{"formula": "chalcopyrite ZnSiP2", "sg": "I-42d", "xc": "HSE03", "calculated energy band gap [eV]": 1.84, "experiment": "band gap 2.1 eV (chalcopyrite)"}
{"formula": "Ga₄Se₃S", "sg": "P6₃mc", "case": "-2.4% biaxial strain parallel to (0001)", "xc": "HSE06+D3(BJ)", "calculated energy band gap [eV]": 2.00}
{"formula": "Mo₄GeC₂Sb", "sg": "P-6m2", "xc": "DFT (PBEsol)", "calculated energy band gap [eV]": 0.00}
{"formula": "Co₆CuRuAl₄", "sg": "I4mm", "xc": "hybrid DFT (HSE06)", "remark": "doubtful: it relaxed to a cell whose proportions differ from the given one's by over 8%", "calculated energy band gap [eV]": 0.00}
{"formula": "β-silicon nitride", "case": "under 9 GPa", "xc": "DD-RSH-CAM", "calculated energy band gap [eV]": 7.14, "experiment": "Si3N4 (amorphous) at ambient pressure: band gap 5.0 eV (298 K)"}
{"formula": "In₂AlN₃", "sg": "P-3m1", "case": "+2.4% biaxial strain parallel to (0001)", "xc": "HSEsol", "calculated energy band gap [eV]": 1.80}
{"formula": "NiInAs", "sg": "P4/nmm", "xc": "DFT (LDA)", "calculated energy band gap [eV]": 0.00}
{"formula": "La₂LuScO₆", "sg": "P-6m2", "xc": "revPBE0+SOC", "calculated energy band gap [eV]": 3.83}
{"formula": "GaAl₅Sb₆", "sg": "P-4m2", "xc": "hybrid DFT (HSE06)", "calculated energy band gap [eV]": 1.57}
{"formula": "InSbSe₃", "sg": "Cmc2₁", "case": "under uniaxial strain of +3% in the [100] direction", "xc": "HSE06+D3(BJ)", "calculated energy band gap [eV]": 0.51, "experiment": "unstrained InSbSe3 (α, orthorhombic): band gap 1.1 eV"}
{"formula": "Ta₃V₂CN₄", "sg": "P-6m2", "xc": "hybrid DFT (HSE06)", "calculated energy band gap [eV]": 0.00}
{"formula": "zinc aluminum selenide", "sg": "P-42m", "xc": "EV93", "calculated energy band gap [eV]": 2.66, "experiment": "ZnAl2Se4 (I-4): band gap 3.52 eV (13 K, optical energy gap)"}
{"formula": "Ca₂La₄Pd₃Pt₃", "sg": "I4/mmm", "xc": "hybrid DFT (HSE06)", "calculated energy band gap [eV]": 0.00}
{"formula": "AlBAs₂", "sg": "R3m", "case": "ε = -3% along [1-100], all other strain components zero", "xc": "rMGGAC", "calculated energy band gap [eV]": 0.80}
{"formula": "IrRu", "sg": "Pm-3m", "xc": "DFT (PBEsol)", "calculated energy band gap [eV]": 0.00}
{"formula": "Sc2In3AlN6", "sg": "C2/m", "xc": "B1WC", "calculated energy band gap [eV]": 2.86}
{"formula": "VWAl", "sg": "I4mm", "xc": "PBEsol+DMFT", "calculated energy band gap [eV]": 0.00}
{"formula": "Ca₂AlAsO₆", "sg": "Fm-3m", "xc": "DD-r2SCANH", "calculated energy band gap [eV]": 5.50}
{"formula": "As₄SiS₈", "sg": "F-43m", "case": "under 0.5 GPa", "xc": "hybrid DFT (HSE06)", "calculated energy band gap [eV]": 1.60}
{"formula": "La₂PdZnAs₂O₂", "sg": "P-4m2", "case": "+0.8% biaxial strain parallel to (110)", "xc": "DFT (LDA)", "calculated energy band gap [eV]": 0.00}
{"formula": "Ba₂IrZnO₆", "sg": "Fm-3m", "case": "+2% (001) biaxial strain, out-of-plane dimension fixed", "xc": "SCAN+rVV10", "remark": "not the ground state", "calculated energy band gap [eV]": 0.46}
{"formula": "C15 TaCo2", "sg": "Fd-3m", "xc": "DFT (LDA)", "calculated energy band gap [eV]": 0.00}
{"formula": "Cu3Au-type Pt₃Sn", "case": "+0.5% biaxial strain parallel to (111)", "xc": "vdW-DF-C09", "calculated energy band gap [eV]": 0.00}
{"formula": "Ti₃Mo₂Si₂C₇", "sg": "R3m", "case": "-2.25% (0001) biaxial strain, out-of-plane dimension fixed", "xc": "HSE12", "calculated energy band gap [eV]": 0.00}
{"formula": "TaV₂MoSe₆", "sg": "R3", "case": "under 5 GPa", "xc": "hybrid DFT (HSE06)", "remark": "doubtful", "calculated energy band gap [eV]": 0.51}
{"formula": "Ti₂GeSi₃", "sg": "P4/mmm", "xc": "hybrid DFT (HSE06)", "calculated energy band gap [eV]": 0.00}
{"formula": "TiSnS₂Se₂", "sg": "P-3m1", "xc": "revTPSS", "remark": "doubtful: the gap is so narrow that the bands may be crossed or inverted", "calculated energy band gap [eV]": 0.08}
{"formula": "AlB₂N₃", "sg": "Cm", "case": "+2% biaxial strain parallel to (001)", "xc": "PBEsol0", "calculated energy band gap [eV]": 4.65}
{"formula": "ZrNiSi₄", "sg": "R-3m", "xc": "hybrid DFT (HSE06)", "calculated energy band gap [eV]": 0.00}
{"formula": "Ta₂CN", "sg": "Cmc2₁", "xc": "DFT (LDA)", "calculated energy band gap [eV]": 0.00}
{"formula": "Ba3Sn2O7", "sg": "Cmmm", "case": "+1% biaxial strain in the (001) plane", "xc": "hybrid DFT (HSE06)", "calculated energy band gap [eV]": 3.36}
{"formula": "W₂HfSi₂C₅", "sg": "P3m1", "case": "in the W₂TiSi₂C₅ lattice", "xc": "SCAN+rVV10", "calculated energy band gap [eV]": 0.00}